{"formula": "trigonal ZnMg₂P₂", "sg": "P3m1, #156", "xc": "DFT (r2SCAN)", "largest ωLO among the polar modes [cm⁻¹]": 408}
{"formula": "alpha-tantalum hemicarbide", "sg": "P-3m1, #164", "case": "at 300 kelvin", "measured": "thermal conductivity = 36 W/(m K) (ceramic, 293 K, pressed and sintered)", "xc": "DFT (r2SCAN)", "remark": "metallic, and in good metals electrons carry most of the heat; the lattice part leaves out scattering by electrons, so may be too high", "κe (Wiedemann–Franz, 300 K) [W m-1 K-1]": 52, "κ_lat [W m-1 K-1]": 230, "isotopically pure lattice thermal conductivity [W m-1 K-1]": 230, "lattice thermal conductivity at a grain size of 100 nm [W m-1 K-1]": 52, "lattice contribution to the thermal diffusivity [mm²/s]": 98, "ρc_v [MJ/(m³ K)]": 2.38, "heat-capacity-weighted phonon–phonon linewidth in per cent of frequency": 0.072}
{"formula": "SiN2", "sg": "Pa-3", "case": "electrons", "xc": "r²SCAN+SOC", "Seebeck coefficient S at T = 900 K and doping concentration 1e+18 cm⁻³ [μV K⁻¹]": -788, "Seebeck coefficient S at T = 900 K and doping concentration 1e+19 cm⁻³ [μV K⁻¹]": -590, "Seebeck coefficient S at T = 900 K and doping concentration 1e+20 cm⁻³ [μV K⁻¹]": -393, "Seebeck coefficient S at T = 900 K and doping concentration 1e+21 cm⁻³ [μV K⁻¹]": -205}
{"formula": "In2V2O7", "sg": "Cm", "xc": "r²SCAN+U and HSE06", "remark": "signs depend on the cell's orientation", "e31 component of the piezoelectric stress tensor [C m⁻²]": -0.51, "e32 component of the piezoelectric stress tensor [C m⁻²]": -0.03, "e33 component of the piezoelectric stress tensor [C m⁻²]": -0.10, "e35 component of the piezoelectric stress tensor [C m⁻²]": 0.29}
{"formula": "BaHg2O2Cl2", "sg": "P4/mbm", "xc": "DFT (r2SCAN)", "Ba phonon band center [cm⁻¹]": 87, "Hg phonon band center [cm⁻¹]": 87, "O phonon band center [cm⁻¹]": 396, "Cl phonon band center [cm⁻¹]": 128}
{"formula": "tetragonal copper(I) sulfide (Cu₂S)", "sg": "P4₃2₁2, #96", "xc": "DFT (r2SCAN)", "1D u_rms(Cu) at 298 K [Å]": 0.116, "1D u_rms(S) at 298 K [Å]": 0.095}
{"formula": "β-FeP4", "sg": "C2/c", "case": "at 600 K", "xc": "DFT (r2SCAN)", "phonon frequency below which 50% of the heat is carried [cm⁻¹]": 130, "phonon frequency below which 90% of the heat is carried [cm⁻¹]": 245}
{"formula": "orpiment (arsenic trisulfide)", "case": "electrons as charge carriers", "xc": "HSE06+SOC", "Seebeck coefficient S at room temperature and doping concentration 1e+18 cm⁻³ [μV K⁻¹]": -645, "Seebeck coefficient S at room temperature and doping concentration 1e+19 cm⁻³ [μV K⁻¹]": -447, "Seebeck coefficient S at room temperature and doping concentration 1e+20 cm⁻³ [μV K⁻¹]": -250, "Seebeck coefficient S at room temperature and doping concentration 1e+21 cm⁻³ [μV K⁻¹]": -74}
{"formula": "trigonal ordered HfSe₀.₅S₁.₅", "sg": "P-3m1, #164", "xc": "HSE06+SOC", "Seebeck coefficient Sa of the undoped material at 900 K [μV K⁻¹]": -153, "thermoelectric power of the undoped crystal parallel to the c axis at 900 K [μV K⁻¹]": 718}
{"formula": "rhombohedral In₂ScYO₆", "sg": "R3, #146", "xc": "DFT (r2SCAN)", "maximum TSM electromechanical coupling k² [%]": 0.5, "maximum effective transverse piezoelectric coefficient e31,f [C m⁻²]": 0.42, "maximum piezoelectric energy-harvesting figure of merit (FOM) [GPa]": 1.4}
{"formula": "KLi6TaO6", "sg": "R-3m", "xc": "DFT (r2SCAN)", "heat of formation [eV atom⁻¹]": -2.4}
{"formula": "L12 HfAl3", "sg": "Pm-3m", "xc": "DFT (r2SCAN)", "1D u_rms(Hf) at 298 K [Å]": 0.063, "1D u_rms(Al) at 298 K [Å]": 0.077}
{"formula": "orthorhombic titanyl sulfate (TiO(SO₄))", "sg": "Pnma, #62", "measured": "volume = 12.95 Å³/atom (298 K, diffraction)", "xc": "DFT (r2SCAN)", "mean atomic volume [Å3/atom]": 14}
{"formula": "SrPd5", "sg": "P6/mmm", "xc": "DFT (r2SCAN)", "ρ(300 K) [micro-ohm cm]": 21}
{"formula": "tetragonal Ca₂Sr₂P₂O", "sg": "I4/mmm, #139", "case": "mobile holes (h⁺)", "xc": "HSE06+SOC", "(S²σ/τ)_max at room temperature [×10¹⁰ W/(m K² s)]": 14, "(S²σ/τ)_max at T = 600 K [×10¹⁰ W/(m K² s)]": 32, "(S²σ/τ)_max at T = 900 K [×10¹⁰ W/(m K² s)]": 46}
{"formula": "rhombohedral Ir₃ScSi₇", "sg": "R-3c, #167", "xc": "DFT (r2SCAN)", "mean phonon frequency [cm⁻¹]": 261, "θD (from mean phonon frequency) [K]": 501, "largest gap in the phonon spectrum [cm⁻¹]": 47, "E_ZPE [meV atom⁻¹]": 48.6, "specific heat capacity at constant volume cV (T = 298 K) [kJ/(kg K)]": 0.289}
{"formula": "rhombohedral FeZn₂SbO₆", "sg": "R3, #146", "case": "at 300 kelvin", "xc": "r²SCAN+U", "cubic anharmonic force as a percentage of the harmonic force at classical thermal displacements": 15, "percent 4-phonon contribution to τ⁻¹ of heat-carrying phonons": 13, "coherence contribution to lattice thermal conductivity in percent": 7}
{"formula": "Ba5Ir2O9", "sg": "P321", "xc": "DFT (r2SCAN)", "highest phonon frequency ω_max [cm⁻¹]": 634, "maximum longitudinal phonon frequency at the Gamma point [cm⁻¹]": 633, "mean phonon frequency [cm⁻¹]": 268, "θD (from mean phonon frequency) [K]": 514, "largest gap in the phonon spectrum [cm⁻¹]": 22, "E_ZPE [meV atom⁻¹]": 49.8}
{"formula": "Cd2ZnO3", "sg": "Imm2", "xc": "DFT (r2SCAN)", "theoretical electronic band gap [eV]": 0.2}
{"formula": "rhombohedral In₄BiAgS₈", "sg": "R3m, #160", "xc": "DFT (r2SCAN)", "Fröhlich coupling constant α for electrons": 0.668, "electron polaron stabilization energy [meV]": 22, "conduction-band polaron mass [m_0]": 0.27, "hole Fröhlich coupling constant": 1.88, "polaron binding energy for holes [meV]": 65, "effective mass of the hole polaron [m_0]": 2.4}
{"formula": "hexagonal barium platinate (BaPtO₃)", "sg": "P6₃mc, #186", "xc": "DFT (r2SCAN)", "remark": "signs depend on the cell's orientation", "electro-optic coefficient r33 [pm/V]": 1.10, "electro-optic coefficient r13 [pm/V]": 1.04, "electro-optic coefficient r51 [pm/V]": 0.66}
{"formula": "orthorhombic RuSbAs", "sg": "Pmn2₁, #31", "xc": "hybrid DFT (HSE06)", "optical dielectric constant": 18.0, "optical refractive index": 4.25, "optical anisotropy Δn": 0.604, "normal-incidence reflectance below the band gap": 0.383, "electronic contribution to the polarizability [Å³ per formula unit]": 11.7}
{"formula": "cubic perovskite strontium ferrate(IV)", "sg": "Pm-3m, #221", "xc": "DFT (r2SCAN)", "mean atomic volume [Å3/atom]": 11}
{"formula": "tetragonal MnNiZnO₄", "sg": "P4₁22, #91", "xc": "r²SCAN+U and HSE06", "optical dielectric constant": 5.16, "vibrational part of the static dielectric constant": 5.77, "optical refractive index": 2.27, "optical anisotropy Δn": 0.018, "normal-incidence reflectance below the band gap": 0.151, "electronic contribution to the polarizability [Å³ per formula unit]": 9.84}
{"formula": "tetragonal MgCs₂H₄", "sg": "I4/mmm, #139", "xc": "DFT (r2SCAN)", "% change in a per 1% change in cell volume": 0.28, "percentage change in lattice constant c for a volume change of 1%": 0.44}